Simulation summary

tetragonal PdZn8 [I4/mmm, No. 139] was studied in MACE-MPA-0 (machine-learned potential), where its Voigt–Reuss–Hill shear modulus equals 23.10 GPa, its Hill Young's modulus EH equals 63.25 GPa, its C11 equals 111.1 GPa, its C12 equals 64.20 GPa, its C13 equals 67.23 GPa and its C33 equals 106.1 GPa.
Within r²SCAN+D3(BJ), triclinic C2H7N3O2 [P-1, No. 2] (at a pressure of 4 GPa) is found to have a cell length a of 4.011 angstrom, a b lattice parameter of 6.145 angstrom, a density of 1.834 g/cm3, a mean nearest-neighbour distance of 1.123 angstrom, a shortest bond length from N to its first coordination sphere of 1.026 angstrom and a maximum distance from N to its first-shell neighbors of 1.445 angstrom. When C2H7N3O2 (P-1) is measured, a = 4.345, b = 6.295, c = 8.543 Å (single crystal, 293 K, single-crystal X-ray diffraction, on the paper's own axes).